{"compound": "Rb2Sb2Co2O7", "space_group": "C2/m, monoclinic", "method": "r2SCAN", "largest atomic spin magnetic moment [Bohr magnetons]": 2.870}
{"compound": "bcc Fe", "method": "WC", "near-Fermi-level density of states (DOS, window half-width ≈ 0.2 eV) [states/eV per atom]": 0.945, "average Fermi velocity [10⁵ m/s]": 4.251, "spin polarization P close to the Fermi level [%]": 42.82, "largest atomic spin magnetic moment [Bohr magnetons]": 2.099, "experiment": "ordered moment = 2.2 μB (bcc, for Fe, 0 K, neutron diffraction)"}
{"compound": "CaF2-type CoSi2", "method": "optB88-vdW", "volume [Å³ per atom]": 12.9, "experiment": "volume = 12.87 Å³/atom (diffraction)"}
{"compound": "Mg2CdZnO4", "space_group": "P3m1, trigonal", "system": "P3m1 order with 30% unlike pairs", "method": "PBEsol", "D_calc [g/cm³]": 4.673, "average nearest-neighbor distance [angstrom]": 1.993, "a [angstrom]": 3.323, "lattice parameter c [angstrom]": 21.58}
{"compound": "fluorite-type GeO2", "method": "r2SCAN", "remark": "doubtful: it includes the strain energy of another functional's geometry", "structural energy difference relative to the P3221 form [meV atom⁻¹]": 682.4}
{"compound": "simple cubic Bi", "space_group": "Pm-3m", "method": "PET-OMAD-S (machine-learned potential)", "volume [Å³ per atom]": 33.3, "experiment": "Bi (R-3m): volume = 34.99 Å³/atom (4 K, diffraction)"}
{"compound": "Mn2Fe3Ni5", "space_group": "P2/m, monoclinic", "method": "MEAM (force field)", "remark": "doubtful: it relaxed to a cell whose proportions differ from the given one's by over 8%", "volume [Å³ per atom]": 11.6}
{"compound": "B2NP", "space_group": "P-3m1, trigonal", "method": "r²SCAN+rVV10", "near-Fermi-level density of states (DOS, window half-width ≈ 0.2 eV) [states/eV per atom]": 0.090}